{"compound": "B2 TmMg", "method": "RPBE", "calculated energy gap [eV]": 0.0}
{"compound": "LaTaO4", "space_group": "C2/c", "method": "DFT-PBEsol", "mean La-site bond distance (CN = 8) [angstrom]": 2.489}
{"compound": "In2AlAs3", "space_group": "I-4m2", "system": "-3% uniaxial strain along [110]", "method": "MACE-MPA-0 (machine-learned potential)", "softest optical mode frequency at q = 0 (negative if unstable) [cm^-1]": 54.42}
{"compound": "orthorhombic MgSiN2", "system": "+1% uniaxial strain along [100]", "method": "DFT-PBEsol", "directionally averaged hole effective mass (harmonic mean) [mₑ]": 1.394, "energy relative to the unstrained structure [meV atom⁻¹]": 0.760, "uniaxial stress (tension positive) [GPa]": 2.391}
{"compound": "Cd4SSeTe2", "space_group": "P2/m", "method": "PET-MAD-S 1.6 (machine-learned potential)", "G_VRH [GPa]": 26.79, "Young's modulus E in the Hill approximation [GPa]": 69.87}
{"compound": "Zn3SSe2", "space_group": "Cmc2_1", "system": "-4.5% biaxial strain in the (100) plane, other dimensions held", "method": "DFT-r2SCAN", "mean nearest-neighbor separation [angstrom]": 2.304, "minimum first-shell coordination distance d_min of S [angstrom]": 2.265, "d_max from S to its first coordination shell [angstrom]": 2.273}
{"compound": "SiO2", "space_group": "I4_1/amd", "method": "HSE06@PBE", "calculated lowest direct bandgap [eV]": 8.561, "expt.": "SiO2 (P42/mnm): optical gap = 8.75 eV (single crystal, 290 K, optical absorption threshold)"}
{"compound": "IrNiGeSi", "space_group": "Pmc2_1", "method": "MACE-MPA-0 (machine-learned potential)", "G_VRH [GPa]": 68.66, "Young's modulus E in the Hill approximation [GPa]": 181.5, "Hill-averaged Poisson ratio": 0.322, "polycrystalline longitudinal elastic wave velocity vl [km s⁻¹]": 5.018, "polycrystalline shear wave velocity [km s⁻¹]": 2.574, "θD^el [K]": 355.4}
{"compound": "In3GaSe2S2", "space_group": "P3m1", "system": "-4.5% biaxial strain in the (0001) plane, other dimensions held", "method": "GLLB-SC", "calculated lowest direct bandgap [eV]": 2.086}
{"compound": "willemite-II Si3N4", "system": "+3.38% shear strain between [001] and [110]", "method": "GFN1-xTB (tight binding)", "remark": "doubtful", "directionally averaged hole effective mass (harmonic mean) [mₑ]": 2.293}
{"compound": "TiTaN2", "space_group": "P-6m2", "system": "at 2 GPa", "method": "revPBE", "DOS near EF (about ±0.2 eV) [states/eV per atom]": 0.433, "⟨vF⟩ [10⁵ m/s]": 3.881}
{"compound": "SnSc2Te4", "system": "two-dimensional crystal", "method": "DFT-PBE", "ionization potential [eV]": 5.1}
{"compound": "ZrMo3S8", "space_group": "Pmm2", "method": "DFT (LDA)", "remark": "doubtful: it includes the strain energy of another functional's geometry", "formation energy from the elements [eV atom⁻¹]": -1.1}
{"compound": "InGaAlP3", "space_group": "P3m1", "method": "GFN1-xTB (tight binding)", "mean atomic volume [Å³ per atom]": 23}
{"compound": "PbZnI4", "space_group": "P3m1", "system": "+1.2% biaxial strain in the (0001) plane", "method": "PBE+D3(BJ)", "directionally averaged hole effective mass (harmonic mean) [mₑ]": 0.705, "energy relative to the unstrained structure [meV atom⁻¹]": 1.344, "mean biaxial stress (tension positive) [GPa]": 0.510}
{"compound": "CaPbZrTiO6", "space_group": "Pm", "system": "+2% biaxial strain in the (010) plane", "method": "DFT-PBEsol", "mean atomic volume [Å³ per atom]": 14}
{"compound": "Ag2AlBZrO6", "space_group": "R3m", "system": "on the lattice of K2AlBZrO6", "method": "DFT-PBE", "remark": "doubtful", "mean high-frequency relative permittivity": 4.299, "orientationally averaged refractive index in the long-wavelength limit": 2.074}
{"compound": "Sc2InBN4", "space_group": "P3m1", "method": "DFT-PBE", "electron band mass [mₑ]": 0.23}
{"compound": "LiSbTe2", "space_group": "R-3m", "method": "HSE06@PBE", "calculated energy gap [eV]": 1.1}
{"compound": "Na3OCl", "space_group": "Pm-3m", "method": "PBE+D3", "directionally averaged hole effective mass (harmonic mean) [mₑ]": 1.705}
{"compound": "La2O3", "space_group": "P-3m1", "system": "+2.4% biaxial strain in the (10-10) plane", "method": "DFT-PBE", "remark": "without LO-TO splitting", "highest optical phonon frequency at Γ [cm^-1]": 426, "expt.": "unstrained La2O3 (P-3m1): highest zone-centre phonon = 408 cm⁻¹ (single crystal, Raman spectroscopy)"}
{"compound": "Hg2Zn4Se3Te3", "space_group": "P3m1", "system": "+6.75% shear strain between [11-20] and [0001]", "method": "SevenNet-l3i5 (machine-learned potential)", "softest optical mode frequency at q = 0 (negative if unstable) [cm^-1]": 16.83}
{"compound": "OsC2", "space_group": "Pmmn", "method": "PET-OMat-S (machine-learned potential)", "formation energy from the elements [eV atom⁻¹]": 0.9}
{"compound": "Y3Sc2BN6", "space_group": "P2/m", "method": "DFT-r2SCAN", "mean B-site bond distance (CN = 4) [angstrom]": 2.035}